DFT results

A neutral W vacancy (12-fold site) in a sheet of WSTe (supercell of 36 atoms) was studied in r2SCAN, where its EA equals 4.66 eV.

Within BEEF-vdW, a neutral Ba interstitial in BaPtGa [P213] (24-atom cell) is found to have a N(E) within ~0.4 eV of EF of 0.520 states/eV per atom.

Sn substituting for P in KZnP [P63/mmc] (1 in 8) was studied in PBEsol (remark: doubtful: the moment doesn't fit the electron count, so bands are partly filled on this k-mesh), where its total spin moment per cell equals 0.556 Bohr magnetons and its maximum local spin moment equals 0.091 Bohr magnetons.

The (110) surface of Hf5Fe4Zn [P4/mmm] (4.4 Å film) was studied in r2SCAN, where its work function equals 4.03 eV.

Within HSE12, the (0 1 0) surface of Al2BAs3 [No. 44] (t_film = 22.8 Å) is found to have an EA of 3.69 eV.

Within MACE-MPA-0 (machine-learned potential), NbO2 [P-1] is found to have an average volume per atom of 13.3 Å^3/atom. In the lab, NbO2 (I41/a) shows a volume of 11.59 Å³/atom (diffraction).

Within PBEsol, a neutral Hg vacancy (site 3 of 3) in CdHg3Zn3Te7 [No. 160] (pure-element reservoirs, 42-atom supercell) (remark: doubtful) is found to have an E_f of 1.29 eV.

A Zr substitutional on Nb in NbGaF6 [No. 148] (1 out of 4) was studied in LDA+U (remark: doubtful: the moment doesn't fit the electron count, so bands are partly filled on this k-mesh), where its total spin moment per cell equals 0.863 Bohr magnetons and its maximum local spin moment equals 0.120 Bohr magnetons.

MnPt2Cu6 [No. 12] was studied in PBEsol (remark: not the ground state), where its lattice parameter a equals 11.06 Å, its cell parameter along the b axis equals 3.624 Å, its lattice parameter c equals 5.868 Å, its ρ equals 12.29 g cm⁻³, its average distance from each atom to its closest neighbor equals 2.531 Å and its ∠(a, c) of the conventional cell equals 108.2 °.

A neutral Y vacancy in Y4Sn3 [No. 220] (Y-rich environment, 28 atoms per supercell) was studied in PET-OMat-S (machine-learned potential), where its E_f equals 2.76 eV.

Within LDA, the (010) surface of KNaC2 [Pnma] (5.4 Å film) (remark: doubtful: it includes the strain energy of another functional's geometry) is found to have an E_surf of 0.43 J/m^2.

CsK2InBr4 [No. 139] was studied in r2SCAN-L (remark: doubtful: the cell and its end members may not have kept one structure), where its excess enthalpy over a mechanical mixture of I4/mmm K3InBr4 and I4/mmm Cs3InBr4 equals 19.88 meV atom⁻¹.

Within PBEsol, the (1 0 0) surface of NpAsS [No. 129] (t_film = 9.5 Å) is found to have a N(E) within ~0.2 eV of EF of 1.863 states/eV per atom, a spin polarization near EF of 96.02 % and a maximum local spin moment of 3.314 Bohr magnetons.

Mg2PdIn [No. 123] was studied in r2SCAN, where its bulk elastic modulus equals 76 GPa.

A Ni substitutional on Pt (site 2 of 2) in Pt3AuZn4 [No. 123] (1 out of 12) was studied in PBEsol, where its N(E) within ~0.4 eV of EF equals 0.256 states/eV per atom.

A Cd substitutional on Au in Pd2AuIn [No. 123] (1 out of 8) was studied in r2SCAN, where its ΔE_sub equals -0.09 eV.

Within r2SCAN, a Mn substitutional on Ag in Ba2RhAgN [No. 123] (1 out of 6) is found to have a lattice parameter a of 5.781 Å, a lattice parameter c of 3.800 Å, a mean dopant–neighbour distance over the 8 closest atoms of 3.499 Å and a volumetric strain based on volume per atom of 0.338 %.

Within PBEsol, TiMn2Sb [No. 225] is found to have a lattice parameter a of 5.995 Å.

Rh6Bi3Te8Se [No. 1] (small pair separation) was studied in r2SCAN, where its lattice parameter a equals 9.652 Å, its cell parameter along the b axis equals 9.592 Å, its lattice parameter c equals 9.675 Å and its minimum Se–Se separation equals 3.433 Å.

The (010) surface of Mg3Au2Zn4 [C2/m] (6.4 Å film) was studied in N12 (remark: doubtful: it includes the strain energy of another functional's geometry), where its E_surf equals 1.02 J/m^2.

An In substitutional on Sn (site 1 of 4) in Au3CuSn4 [No. 164] (1 out of 24) was studied in LDA, where its N(E) within ~0.4 eV of EF equals 0.355 states/eV per atom.

Zr substituting for Hf (site 4 of 5) in MgHf12In3 [P4/mmm] (8.33% Zr) was studied in HSE06, where its N(E) within ~0.4 eV of EF equals 0.691 states/eV per atom.

Sc5As3 [No. 193] was studied in r2SCAN+SOC, where its N(E) within ~0.4 eV of EF equals 0.711 states/eV per atom.

Within PBEsol, a neutral Co antisite on the Fe site in Mg2FeCo3 [No. 166] (supercell of 24 atoms) is found to have a N(E) within ~0.4 eV of EF of 1.086 states/eV per atom, a spin polarization near EF of -43.46 %, a total spin moment per cell of 22.32 Bohr magnetons and a maximum local spin moment of 2.241 Bohr magnetons.

A neutral Ti vacancy in Ti2NbZn [No. 123] (pure-element reservoirs, 32-atom supercell) was studied in r2SCAN+D3(BJ), where its E_f equals 2.56 eV.

A N substitutional on O in GdSnO [No. 129] (1 out of 8) was studied in PBEsol, where its lattice parameter a equals 3.950 Å, its lattice parameter c equals 7.885 Å, its mean dopant–neighbour distance over the 4 closest atoms equals 2.216 Å and its volumetric strain based on volume per atom equals 1.222 %.

Within r2SCAN+rVV10, IrRhCoAl3 [No. 99] is found to have an average volume per atom of 12.6 Å^3/atom.

The (11-20) surface of CsAgSnCl6 [No. 149] (t_film = 10.2 Å) was studied in PBEsol, where its average distance from each atom to its closest neighbor equals 2.502 Å, its vertical distance between the film's topmost and bottommost nuclei equals 10.50 Å and its min. internuclear distance equals 2.322 Å.

A neutral Se vacancy (4-fold site) in Tl2Cu2HfSe4 [No. 12] (supercell of 27 atoms) was studied in HSE06, where its calculated largest energy gap near the Fermi level equals 1.132 eV and its calculated HOMO-LUMO gap equals 1.132 eV.

Within TM, CaMg3Mo4O16 [No. 5] (remark: doubtful) is found to have a mh* (harmonic average over directions) of 2.839 mₑ.

La4Au2Ag3 [P-3m1] was studied in PET-OMAD-S (machine-learned potential), where its frequency of the lowest Γ-point optical mode (negative values denote imaginary frequencies) equals 38.26 cm^-1.

Within PBEsol, a Sb substitutional on Sn in TlSnGaF6 [No. 143] (1 out of 6) is found to have a total spin moment per cell of 1 Bohr magnetons and a maximum local spin moment of 0.210 Bohr magnetons.